Calculated properties

1. K3MoF6 (space group Fm-3m): PBE calculated band gap 1.49 eV
2. cubic K2SiF6 (space group Fm-3m), -1.6% uniaxial strain along [001]: r²SCAN+D3(BJ) calculated smallest direct gap 8.163 eV; vs measured: unstrained K2SiF6 (Fm-3m): optical gap 9.6 eV (powder, 7.3 K, exciton peak in synchrotron VUV luminescence excitation spectrum)
3. Ni3CoSi8 (space group Cmmm): PBE density of states within about 0.4 eV of the Fermi level 0.223 states/eV per atom
4. Zr2SSeTe2 (space group P3m1): optB88-vdW (remark: doubtful) density of states within about 0.2 eV of the Fermi level 0.178 states/eV per atom